Within RPBE, hexagonal close-packed Mg (P = 2 GPa) is found to have a density of states N(E) averaged over approximately E$_F$ ± 0.2 eV of 0.393 states/eV per atom, a Fermi-surface average of v$_F$ of 9.901 10⁵ m/s, a Drude plasma energy ħω_p averaged over directions of 7.503 eV, an in-plane Drude plasma frequency of 7.288 eV, a bare c-axis plasma frequency ω$_p$,c of 7.915 eV and a directionally averaged resistivity–mean free path product of 10.05 10⁻¹⁶ Ω m². Within MEAM (force field), α-Zr (uniaxially strained by +2.4% along [11-20]) is found to have a strain energy of 4.177 meV/atom and a uniaxial normal stress (compression negative) of 2.366 GPa. L12 TiPd3 [Pm-3m] (on the lattice of TiZn3) was studied in r2SCAN, where its calculated bandgap energy equals 0.0 eV. BeMg$_3$ [#194] was studied in r²SCAN+D4, where its calculated bandgap energy equals 0.0 eV. C$_2$VZr [#166] was studied in PBEsol, where its electron-phonon resistivity at 300 K equals 36 μΩ-cm. Within PBE, Cu [#225] is found to have an atomic volume of 12 A^3/atom. As measured, it has a volume of 11.81 Å³/atom (diffraction). β-CSi (+2% [110] uniaxial strain, lateral dimensions fixed) was studied in revPBE+D3(BJ), where its harmonic mean of the directional hole effective masses equals 0.499 m₀, its strain energy equals 6.326 meV/atom and its uniaxial normal stress (compression negative) equals 9.907 GPa. As measured, unstrained CSi (3C, F-43m) has a hole mass of 0.45 m_e. ordered K$_2$Te$_{0.75}$Se$_{0.25}$ [#221] was studied in PBEsol+D3(BJ), where its K$_0$ equals 21 GPa. AlTi [#10] was studied in PBEsol, where its min. optical phonon freq. at Γ (imag. as negative) equals 107.8 cm⁻¹. Within PBEsol, lithium niobite (LiNbO$_2$) (+0.75% (0001) biaxial strain) is found to have a strain energy of 1.553 meV/atom and a mean in-plane stress σ$_∥$ (positive = tensile) of 4.011 GPa. Within PBEsol, AsMg$_3$Sb [#12] is found to have a harmonic mean of the directional hole effective masses of 0.158 m₀, a Hill-averaged shear modulus G$_H$ of 20.87 GPa, a Hill-averaged Young's modulus of 54.84 GPa, a maximum zone-centre vibrational frequency of the computational cell of 312.5 cm⁻¹, a polycrystalline Poisson's ratio ν (Hill average) of 0.314 and a polycrystalline longitudinal elastic wave velocity v$_l$ of 4.496 km s⁻¹. Within PBEsol, InP3 [R-3m] (remark: doubtful) is found to have an electron-phonon resistivity at 300 K of 66 μΩ-cm. ordered Mg$_{0.5}$Hg$_{0.5}$S [#115] was studied in PBEsol (remark: doubtful), where its mean electronic dielectric constant ε$_∞$ equals 6.523 and its orientationally averaged refractive index in the long-wavelength limit equals 2.554. ordered AlAs$_{0.5}$Sb$_{0.5}$ [#115] was studied in r2SCAN, where its harmonic mean of the directional hole effective masses equals 0.224 m₀. AgAlCu [#216] was studied in PBE, where its formation energy from the elements equals 0.1 eV/atom. Within r2SCAN, RuNiGe2 [P4/mmm] is found to have an atomic volume of 13 A^3/atom. AgAl$_2$Cu [#187] was studied in PBEsol, where its formation energy from the elements equals -0.1 eV/atom. SnGe3O8 [Immm] was studied in PBEsol, where its Hill-averaged shear modulus G$_H$ equals 110.4 GPa, its Hill-averaged Young's modulus equals 282.7 GPa, its maximum zone-centre vibrational frequency of the computational cell equals 819.0 cm⁻¹, its energy relative to the composition-weighted average of SnO$_2$ and GeO$_2$ in their P42/mnm forms equals 38.41 meV/atom, its polycrystalline Poisson's ratio ν (Hill average) equals 0.280 and its polycrystalline longitudinal elastic wave velocity v$_l$ equals 7.550 km s⁻¹. Within PBEsol, ordered W$_{0.625}$Mo$_{0.375}$ [#155] is found to have an electron-phonon resistivity at 300 K of 17 μΩ-cm. c-BP was studied in PBE, where its atomic volume equals 12 A^3/atom. In the lab, BP (F-43m) shows a volume of 11.77 Å³/atom (diffraction). KSbSn [#186] was studied in PET-OMAD-S (machine-learned potential), where its K$_0$ equals 22 GPa. Within GW (G₀W₀@PBE), Al$_3$NP$_2$ [#44] (remark: doubtful) is found to have a calculated minimum direct band gap of 1.187 eV. Within PBEsol, ordered Sn$_{0.25}$Si$_{0.75}$ [#156] is found to have a min. optical phonon freq. at Γ (imag. as negative) of 45.07 cm⁻¹. C15 Al$_2$Sc [#227] was studied in PBE, where its atomic volume equals 18 A^3/atom.